We ran band alignment (HSE06, as a correction to r2SCAN) on the (011) facet of strontium molybdenum oxide (Sr<sub>2</sub>MoO<sub>5</sub>) in P1 (remark: a learned potential puts a cut that couldn't be used 0.11 J/m² lower) and found that its conduction-band discontinuity ΔE<sub>C</sub> with respect to GaN (HSE06 hybrid functional) is -0.17 eV, its HSE06 hole injection barrier from GaN is 0.47 eV and its minimum carrier injection barrier from GaN at the lowest-energy surface in HSE06 is -0.17 eV.

We ran r2SCAN on Ge2TeS3 in I-4 and found that its electronic dielectric permittivity ε<sub>el</sub> (r2SCAN meta-GGA) is 6.31.

We ran PBEsol on the (100) facet of Na<sub>2</sub>GeO<sub>3</sub> (sodium germanate) in Cmc2<sub>1</sub> and found that its E<sub>surf</sub> is 0.4 J/m^2.

We ran r2SCAN on hafnium niobium carbide (Hf<sub>5</sub>NbC<sub>6</sub>) in P3<sub>1</sub>12 and found that its ρ<sub>calc</sub> is 11.95 g/cm3, its energy relative to competing phases is -4 meV per atom, its cohesion energy is 8.02 eV/atom and its DOS at the Fermi level is 0.17 per eV per atom.

We ran r2SCAN on the (321) facet of potassium nickel phosphide (KNi<sub>2</sub>P<sub>4</sub>) in I4/mmm (NM calculation) and found that its E<sub>surf</sub> is 0.7 J/m^2.

When sodium silver tantalum oxide (NaAgTa<sub>2</sub>O<sub>6</sub>) in C2/m is calculated with r2SCAN, the ρ<sub>calc</sub> is 6.86 g/cm3, the energy relative to competing phases is 28 meV per atom and the cohesion energy is 6.23 eV/atom.

We ran LDA on ZnBe<sub>2</sub>Ca<sub>2</sub>SrSi<sub>3</sub> in Cmcm and found that its ρ<sub>calc</sub> is 3.20 g/cm3, its energy relative to competing phases is 55 meV per atom and its DOS at the Fermi level is 0.27 per eV per atom.

When Cr2Zr2SiO12 in C2/c is calculated with r2SCAN, the V/N is 17 A^3/atom.

When the (110) surface of Cs2RbYH6 in Fm-3m is calculated with r2SCAN, the VBM depth below vacuum is 4.7 eV.

We ran r2SCAN on the Ti-Rh-Ga compound TiRh<sub>3</sub>Ga<sub>2</sub> in Cmme and found that its ρ<sub>calc</sub> is 9.89 g/cm3, its energy relative to competing phases is 7 meV per atom, its cohesion energy is 5.32 eV/atom and its DOS at the Fermi level is 0.29 per eV per atom.

We ran HSE06 on thallium indium selenide (Tl<sub>2</sub>InSe<sub>3</sub>) in Ibam and found that its calculated band gap is 1.0 eV.

When NaSr2(SO4)2(OH) in P31 is calculated with PBEsol, the E<sub>f</sub> is -2.1 eV/atom.

We ran HSE06 on HfCdY<sub>2</sub>Rb<sub>4</sub>O<sub>8</sub> in C2/m and found that its calculated band gap is 4.4 eV.

When CsAlGeO4 in Pna21 is calculated with HSE06, the calculated min. direct gap is 5.75 eV and the calculated energy gap including spin-orbit interaction is 5.75 eV.

When the (130) facet of ZrGeSi in Cmcm is calculated with r2SCAN, the work function Φ is 4.2 eV.

When the (105) facet of Ta-Os compound Ta<sub>2</sub>Os in I4/mmm is calculated with r2SCAN, the work function Φ is 4.2 eV.

We ran r2SCAN on Cu<sub>2</sub>SrK<sub>2</sub>Ge<sub>2</sub>Se<sub>6</sub> in C2 and found that its V/N is 28 A^3/atom.

We ran r2SCAN+rVV10 on ordered K<sub>0.5</sub>Na<sub>0.5</sub>H<sub>2</sub>N<sub>3</sub>O<sub>9</sub> in P1 and found that its shear modulus G is 7 GPa and its E is 19 GPa.

We ran r2SCAN on zirconium iron phosphide (ZrFe<sub>4</sub>P<sub>12</sub>) in Im-3 and found that its shear modulus G is 135 GPa and its E is 321 GPa.

When the (0001) facet of titanium tantalum gold carbide (TiTa<sub>2</sub>Au<sub>2</sub>C<sub>2</sub>) in R-3m is calculated with r2SCAN, the E<sub>surf</sub> is 1.3 J/m^2.

When MgPbTeO<sub>6</sub> in P4<sub>2</sub>nm is calculated with r2SCAN, the ρ<sub>calc</sub> is 7.00 g/cm3 and the cohesion energy is 4.17 eV/atom.

We ran LDA against the same mixture on the Ra-Ir-Al compound RaIrAl<sub>4</sub> in Pmma (compare: mixture) and found that its ΔE<sub>LDA</sub> vs. competing-phase mixture is 35 meV per atom.

When Sr16Bi7PdPtSc7O48 in P1 is calculated with r2SCAN, the E<sub>f</sub> is -2.5 eV/atom.

When Bi<sub>2</sub>Ge<sub>2</sub>S<sub>5</sub> in P-3m1 is calculated with HSE06, the calculated band gap is 1.0 eV.

When the Er-Rh-Pt compound Er<sub>4</sub>Rh<sub>3</sub>Pt<sub>9</sub> in Pm-3m is calculated with r2SCAN, the shear modulus G is 84 GPa and the E is 218 GPa.

When lithium zinc aluminum selenide (Li<sub>16</sub>Zn<sub>8</sub>Al<sub>16</sub>Se<sub>39</sub>) in P1 is calculated with HSE06, the calculated band gap is 3.2 eV.

When the (2-1-13) facet of titanium vanadium molybdenum nitride (TiVMoN<sub>3</sub>) in R3 is calculated with PBEsol, the E<sub>surf</sub> is 3.1 J/m^2.

When InKGe<sub>4</sub>Se<sub>8</sub>S<sub>2</sub> in I-4 is calculated with r2SCAN+rVV10, the ρ<sub>calc</sub> is 3.39 g/cm3, the energy relative to competing phases is 40 meV per atom and the cohesion energy is 3.44 eV/atom.

We ran HSE06 on Ca2As in I4/mmm and found that its calculated min. direct gap is 0.43 eV and its calculated energy gap including spin-orbit interaction is 0.41 eV.

We ran r2SCAN on spinel cadmium aluminate in Fd-3m and found that its E<sub>f</sub> is -2.7 eV/atom. Experimentally, it has a formation enthalpy of -1917 kJ/mol (298 K, Kubaschewski's thermochemical tables).

When B3ON2F in P21/c is calculated with r2SCAN+rVV10, the ρ<sub>calc</sub> is 2.32 g/cm3 and the cohesion energy is 6.58 eV/atom.

We ran r2SCAN+U+rVV10 on sodium nickel cobalt oxide (NaNi<sub>2</sub>CoO<sub>6</sub>) in P2/m and found that its E<sub>f</sub> is -1.1 eV/atom.